DFT results

crystal	space group	observed	method	remark	result
IrS₂ (iridium disulphide)	Pnma	formation enthalpy -0.4768 eV/atom	B3LYP	-	E_form -0.50 eV/atom
akimotoite (magnesium metasilicate)	-	formation enthalpy -1486.6 kJ/mol (ilmenite, 298.15 K)	vdW-DF3-opt2	-	E_form -2.91 eV/atom
2H-MoSe2	P63/mmc	static permittivity 20 (in the basal plane)	RPBE	it relaxed far from the starting structure	total (electronic + ionic) dielectric constant 9.7
zircon (ZrSiO₄)	-	refractive index 2 (zircon), size of the birefringence 0.059 (zircon, at 589 nm)	LDA	of the electrons alone, at long wavelengths	refractive index 2.04; birefringence magnitude 0.0513
antifluorite dipotassium monosulfide	-	volume 33.65 Å³/atom (diffraction)	LDA	-	volume 30.9 Å³/atom
C15 Ir₂Sc	-	volume 16.53 Å³/atom (diffraction)	revTPSS	-	volume 16.4 Å³/atom
TbScO3	Pnma	a = 5.723 Å (Pbnm b, on the paper's own axes)	r2SCAN0	-	lattice parameter along the a axis 5.700 angstrom; cell parameter along the b axis 7.885 angstrom; cell length c 5.416 angstrom
inverse spinel diiron nickel tetraoxide	Imma	-	rev-vdW-DF2	in the model cell's axes, which needn't be the real crystal's	elastic stiffness coefficient c11 263 GPa; elastic stiffness coefficient c12 124 GPa; elastic stiffness coefficient c13 137 GPa; elastic stiffness coefficient c33 249 GPa; elastic stiffness coefficient c44 64.3 GPa; elastic stiffness coefficient c66 51.7 GPa
Cr23C6	Fm-3m	formation enthalpy -328.44 kJ/mol, or -0.11738 eV/atom (298 K)	PET-OMat (a learned potential that was trained on PBE), at its own relaxed structure and not DFT's	-	E_form -0.09 eV/atom
GaCl₃ (gallium chloride)	C2/m	volume 29.31 Å³/atom (diffraction)	PET-OMat (a learned potential that was trained on PBE), at its own relaxed structure and not DFT's	-	volume 36.1 Å³/atom
inverse Heusler Fe2CoSi	F-43m	-	vdW-DF3-opt2	-	E_form -0.36 eV/atom
niningerite (magnesium monosulfide)	-	-	HSE06+D3	-	elastic stiffness coefficient c33 178 GPa; elastic stiffness coefficient c44 61.2 GPa; elastic stiffness coefficient c66 61.2 GPa
AlC₃Ta₄ MAX phase	-	shear modulus 132 GPa (β, 413 MAX phase), Young's modulus 324 GPa, Poisson's ratio 0.23 (β)	BEEF-vdW	-	aggregate shear modulus 149 GPa; orientation-averaged Young's modulus 371 GPa; polycrystalline Poisson's ratio ν 0.242; elastic stiffness coefficient c11 458 GPa; elastic stiffness coefficient c12 134 GPa; elastic stiffness coefficient c13 139 GPa
monoclinic chromous sulfide	-	CrS (P63/mmc): volume 14.81 Å³/atom (diffraction)	HSE06+D3	D3 may have made this false	volume 16.1 Å³/atom
monoclinic digallium trisulfide	Cc	highest zone-centre phonon 407 cm⁻¹ (powder, Raman scattering)	revPBE+D3	without LO-TO splitting	highest-frequency Γ mode without LO–TO splitting 396 cm⁻¹
InBr (indium monobromide)	Cmcm	formation enthalpy -173.8 kJ/mol (298 K)	r2SCAN+D3	-	E_form -0.75 eV/atom
perovskite KMgF3	Pm-3m	a = 3.986 Å (cubic perovskite)	PBEsol	-	lattice parameter along the a axis 3.991 angstrom
Co3O4	Fd-3m	shear modulus 83.7 GPa (polycrystal, 295 K, resonant ultrasound spectroscopy), Young's modulus 219 GPa (polycrystal, 295 K, resonant ultrasound spectroscopy), Poisson's ratio 0.308 (polycrystal, 295 K, resonant ultrasound spectroscopy)	revPBE+D3	D3 may have made this false	aggregate shear modulus 80.4 GPa; orientation-averaged Young's modulus 214 GPa; polycrystalline Poisson's ratio ν 0.330; elastic stiffness coefficient c11 299 GPa; elastic stiffness coefficient c12 165 GPa; elastic stiffness coefficient c13 165 GPa
palmierite-type barium orthovanadate	-	volume 15.79 Å³/atom (diffraction)	AM05	-	volume 15.7 Å³/atom
BaMn₂As₂ (barium manganese arsenide)	I4/mmm	ordered moment 3.9 μB (ThCr2Si2 type, for Mn)	PBE0	-	μ_spin(Mn) 4.24 Bohr magnetons
full-Heusler GeLiPd₂	-	a = 6.008 Å (Heusler L21, 300 K, powder XRD)	r2SCAN	-	lattice parameter along the a axis 6.025 angstrom
YB₆ (yttrium hexaboride)	Pm-3m	-	r2SCAN+D4	-	volume 9.7 Å³/atom
perovskite NaO₃Os	-	ordered moment 1 μB (for Os, by neutrons and x-rays)	vdW-DF2	-	μ_spin(Os) 0.89 Bohr magnetons
BiTeCl (bismuth tellurium chloride)	P6₃mc	-	HSE06	-	volume 36.1 Å³/atom
Pb4(BO3)2(SO4)	P21/c	-	PBE	-	lattice parameter along the a axis 7.076 angstrom; cell length c 9.767 angstrom; β 109.43 degrees
SrO₂ (strontium dioxide)	I4/mmm	a = 5.03 Å (CaC2 type, larger face-centred tetragonal cell)	PBEsol	-	lattice parameter along the a axis 3.514 angstrom; cell length c 6.615 angstrom
CaZn2P2	P-3m1	-	r2SCAN-L	-	computed band-gap energy 1.09 eV
hauerite (MnS2)	Pa-3	-	PBE+U	-	elastic stiffness coefficient c33 104 GPa; elastic stiffness coefficient c44 31.4 GPa; elastic stiffness coefficient c66 31.4 GPa
NaMnF3	Pnma	a = 5.747, b = 8.004, c = 5.548 Å (diffraction, on the paper's own axes)	revPBE	-	lattice parameter along the a axis 5.902 angstrom; cell parameter along the b axis 8.254 angstrom; cell length c 5.705 angstrom
cubic stannous telluride	-	volume 31.45 Å³/atom (diffraction)	revPBE+D3	-	volume 30.8 Å³/atom
marcasite-type iron diselenide	Pnnm	Debye temperature 366 K (calorimetric)	r2SCAN0	-	ΘD 472 K
LiAlSi2O6	C2/c	volume 9.71 Å³/atom (293 K, diffraction)	HSEsol	-	volume 9.6 Å³/atom